DFT results

cubic CABB by vdW-DF-cx => formation energy -1.15 eV/atom
jamesonite Pb4FeSb6S14 by revPBE (remark: it relaxed far from the starting structure) => formation energy -0.30 eV/atom
CsGdZnTe3 (Cmcm, no. 63) by optB86b-vdW => formation energy -1.14 eV/atom
Na2SrGeS4 (R3c, no. 161) by r²SCAN+D3 => formation energy -1.42 eV/atom
CaTe2O5 (P2_1/c, no. 14) by r²SCAN+rVV10 => formation energy -1.80 eV/atom
TiAu2 (I4/mmm, no. 139) by HSE06, corrected for spin-orbit coupling => formation energy -0.49 eV/atom
RhSn2 (I4/mcm) by optB88-vdW => formation energy -0.35 eV/atom
iridium sesquisulfide (Pbcn, no. 60) by SCAN => formation energy -0.50 eV/atom [experiment: formation enthalpy = -234 kJ/mol]
eta-AuSn4 (Ccce, no. 68) by MACE-MPA-0 (a learned potential that was trained on PBE), at its own relaxed structure and not DFT's => formation energy -0.08 eV/atom [experiment: AuSn4 (Aea2): formation enthalpy = -39.5 kJ/mol (solution calorimetry)]
PrPt2 (Fd-3m, no. 227) by r²SCAN+D3 => formation energy -1.11 eV/atom
arsenic(V) oxide (P2_12_12_1, no. 19) by rVV10 => formation energy -1.09 eV/atom [experiment: formation enthalpy = -924.9 kJ/mol (orthorhombic, 298.15 K)]
CeRu2Si2 (I4/mmm, no. 139) by PBE+D3 => formation energy -0.88 eV/atom
LuAu2 (I4/mmm, no. 139) by r2SCAN => formation energy -0.92 eV/atom
ScAg2 (I4/mmm) by PET-OMATPES (a learned potential that was trained on r²SCAN), at its own relaxed structure and not DFT's => formation energy -0.29 eV/atom
cubic BaF2 (Fm-3m) by BEEF-vdW, with its ensemble's spread => formation energy -4.07 eV/atom [experiment: formation enthalpy = -1207.1 kJ/mol (298 K)]
PtCu3 (Pm-3m) by HSE06 => formation energy -0.18 eV/atom [experiment: formation enthalpy = -43.2 kJ/mol]